Calculated properties

Ti₃Ta₃C₄N₂ [P4mm] by PBE -> mean atomic volume 10.6 Å^3/atom
TaNbN2 [Pmm2] by MACE-MPA-0 (machine-learned potential) -> mean atomic volume 10.9 Å^3/atom
hexagonal close-packed Ru by PET-OMat-S (machine-learned potential) (remark: without LO-TO splitting) -> maximum zone-center phonon frequency (no LO-TO splitting) 247 cm-1
Sb2O3 [Pccn] by PBEsol -> m_e* 0.52 mₑ
CaCu2O2 [I41/amd], -0.8% uniaxial strain along [110] by r2SCAN -> computed minimum vertical band gap 1.693 eV
In2Si2O7 [C2/m], +2.25% biaxial strain in the (100) plane by PBE -> m_e* 0.34 mₑ
RbNaTa₂O₆ [P4/mmm] by LAK (remark: doubtful) -> m_e* 0.45 mₑ
ZnCdGa₄O₈ [F4̄3m], -1.5% isotropic strain within the (001) plane by SevenNet-l3i5 (machine-learned potential) -> energy relative to the unstrained structure 2.574 meV/atom, mean in-plane normal stress in the tension-positive convention -2.439 GPa
ordered PbTe₀.₂₅Se₀.₇₅ [Pm3̄m], uniaxially strained by -3.6% along [111], zero transverse strain by PBEsol -> σ_uniaxial (tensile > 0) -2.621 GPa
SrSnTi₂O₆ [P4/mmm], under an applied pressure of 2 GPa by PBEsol (remark: doubtful) -> reciprocal of the direction-averaged inverse hole effective mass 0.793 mₑ
SnSi₂Ge₃ [Imm2], -1% uniaxial deformation along [001] by GFN1-xTB (tight binding) -> lowest zone-center optical phonon frequency (negative if imaginary) 51.28 cm-1
Fe₆PtPd [P4/mmm], +2.4% [100]/[001] shear strain by EAM (force field) -> energy relative to the unstrained structure 1.829 meV/atom, shear stress 1.988 GPa
Ag2In2SSe3 [C2], -0.75% uniaxial strain along [100] by PBE -> mean atomic volume 28.6 Å^3/atom
PtAu [R3̄m] by PET-MAD-S 1.6 (machine-learned potential) -> ΔH_f 0.03 eV atom⁻¹
Li2MgSb [P4/mmm] by PBE -> ΔH_f -0.43 eV atom⁻¹
Ru3NiGeSi3 [Pm] by r2SCAN -> mass per unit volume 8.021 g/cm³, mean nearest-neighbor separation 2.397 Å, a-axis length 5.675 Å, b 3.004 Å, c 6.300 Å, cell angle beta (conventional cell) 90.14 degrees
WMo [Cmmm], -1.6% uniaxial strain along [001] by AM05 (remark: without LO-TO splitting) -> maximum zone-center phonon frequency (no LO-TO splitting) 265 cm-1
xenotime-type LuPO₄ by PBE -> computed minimum vertical band gap 5.688 eV [experiment: optical gap 8.6 eV (host exciton creation energy)]
EuSrO₂ [P4/mmm] by HSE06 -> magnetic moment 1.75 μB/atom
NiPO₃ [R3m] by RPBE (remark: doubtful: it includes the strain energy of another functional's geometry) -> ΔH_f -0.76 eV atom⁻¹
LiBTe₂ [P3m1] by LDA -> mean atomic volume 22.1 Å^3/atom
rutile TiO₂, -1.5% isotropic strain within the (001) plane by PBEsol (remark: doubtful) -> m_e* 0.83 mₑ [experiment: unstrained TiO2 (anatase, I41/amd): electron mass 1 m_e (single crystal)]
HfZrGe₂O₈ [I4̄m2] by PBE (remark: doubtful: it includes the strain energy of another functional's geometry) -> ΔH_f -2.52 eV atom⁻¹
Cu₂AuIn [F4̄3m], under an applied pressure of 12 GPa by PBEsol+D3(BJ) -> mean atomic volume 13.8 Å^3/atom